DFT results

At the SevenNet-l3i5 (machine-learned potential) level, Zr2MoRh in No. 123 (remark: without LO-TO splitting) shows a maximum zone-center phonon frequency (no LO-TO splitting) of 205 1/cm.

According to DFT (PBEsol), Nb3VP4 in P3m1 (on the lattice of Hf3VP4) (remark: without LO-TO splitting) has a maximum zone-center phonon frequency (no LO-TO splitting) of 365 1/cm.

According to SevenNet-l3i5 (machine-learned potential), Sc4Au3 in No. 166 (remark: without LO-TO splitting) has a maximum zone-center phonon frequency (no LO-TO splitting) of 221 1/cm.

According to PET-MAD-S 1.6 (machine-learned potential), Ag2AlAsS4 in No. 1 (+2.4% biaxial strain in the (001) plane, other dimensions held) (remark: without LO-TO splitting) has a maximum zone-center phonon frequency (no LO-TO splitting) of 491 1/cm.

According to DFT (r2SCAN), MgLa2SnO6 in No. 148 (+2.4% uniaxial strain along [0001], other dimensions held) (remark: without LO-TO splitting) has a maximum zone-center phonon frequency (no LO-TO splitting) of 662 1/cm. In the lab, unstrained MgLa2SnO6 (P21/c) shows a highest zone-centre phonon of 668.6 cm⁻¹ (powder, Raman).

At the DFT (PBEsol) level, Lu2ScInO in P4/mmm (on the lattice of Y2ScInO) (remark: without LO-TO splitting) shows a maximum zone-center phonon frequency (no LO-TO splitting) of 416 1/cm.

According to DFT (PBEsol), TaSnSe2 in No. 187 (-0.75% uniaxial strain along [1-100]) (remark: without LO-TO splitting) has a maximum zone-center phonon frequency (no LO-TO splitting) of 283 1/cm.

According to N12, hcp Ru in No. 194 (remark: without LO-TO splitting) has a maximum zone-center phonon frequency (no LO-TO splitting) of 257 1/cm.

According to DFT (PBEsol), MgHg3S2Te2 in Pm (remark: without LO-TO splitting) has a maximum zone-center phonon frequency (no LO-TO splitting) of 342 1/cm.

According to DFT (PBEsol), InGa3P2Sb2 in R3m (on the lattice of InGa3As2Sb2) (remark: without LO-TO splitting) has a maximum zone-center phonon frequency (no LO-TO splitting) of 330 1/cm.

At the optPBE-vdW level, K2Li4PSb in Pmm2 (remark: without LO-TO splitting) shows a maximum zone-center phonon frequency (no LO-TO splitting) of 444 1/cm.

At the hybrid DFT (HSE06) level, WNbRuNi in No. 47 (remark: without LO-TO splitting) shows a maximum zone-center phonon frequency (no LO-TO splitting) of 254 1/cm.

According to DFT (PBEsol), CaCo2SiGe in No. 107 (remark: without LO-TO splitting) has a maximum zone-center phonon frequency (no LO-TO splitting) of 405 1/cm.

At the BEEF-vdW level, ScPtCuIn in No. 216 (on the lattice of ScPtPdIn) (remark: without LO-TO splitting) shows a maximum zone-center phonon frequency (no LO-TO splitting) of 197 1/cm.

At the DFT (PBEsol) level, MgYGaO4 in Imma (remark: without LO-TO splitting) shows a maximum zone-center phonon frequency (no LO-TO splitting) of 666 1/cm.

At the DFT (r2SCAN) level, C15 NbCr2 in Fd-3m (+1.6% uniaxial strain along [001], other dimensions held) (remark: without LO-TO splitting) shows a maximum zone-center phonon frequency (no LO-TO splitting) of 396 1/cm.